Computed values

Crystal  System  Method  Average volume per atom [Å³ per atom]  experimental value
laffittite (AgAsHgS₃)  -1.6% (010) biaxial strain  DFT (r2SCAN)  22.3  unstrained AgAsHgS3 (Cc): volume 21.86 Å³/atom (diffraction)